Calculated properties

Calculations on EuOCl in R-3m with r²SCAN+rVV10 yield a formation energy from the elements of -2.95 eV atom⁻¹. Experimentally, EuOCl (P4/nmm) has a formation enthalpy of -903.4 kJ/mol (solution calorimetry in 1.000 N HCl). With PBE, we obtain for VAlO3 in R32 a formation energy from the elements of -2.56 eV atom⁻¹. With r2SCAN, we obtain for Fe3Cl8 in C2 a formation energy from the elements of -1.08 eV atom⁻¹. Calculations on V2NaSiO6 in C2 with r²SCAN+U yield a formation energy from the elements of -2.64 eV atom⁻¹.